GGA-PBEsol run on NbRhPtPd (I-4m2) finished: calculated band gap = 0.00 eV
SevenNet-l3i5 (machine-learned potential) run on Pt2AgGa (P4/mmm) finished: volume = 15.8 Å³/atom
GGA-PBEsol run on Pb3Ge2Si (P3m1) (remark: without LO-TO splitting) finished: highest zone-center phonon = 285 cm-1
r²SCAN run on Mg2SiGeAs4 (I-4) finished: formation energy = -0.40 eV/atom
PBEsol+SOC run on CaCo2O6 (P-31m), +2.25% uniaxial strain along [11-20] finished: density of states within about 0.2 eV of the Fermi level = 0.536 states/eV per atom, largest spin moment on one atom = 1.094 μB, largest orbital moment on one atom, in size = 0.035 μB
AM05 run on AlAgZn (P-6m2) finished: formation energy = 0.08 eV/atom
LDA run on chalcopyrite AgInSe2 (I-42d) finished: volume = 26.7 Å³/atom [experimental value: volume 27.00 Å³/atom (diffraction)]
HSE run on RbCl2 (I4/mmm) (remark: without LO-TO splitting) finished: highest zone-center phonon = 454 cm-1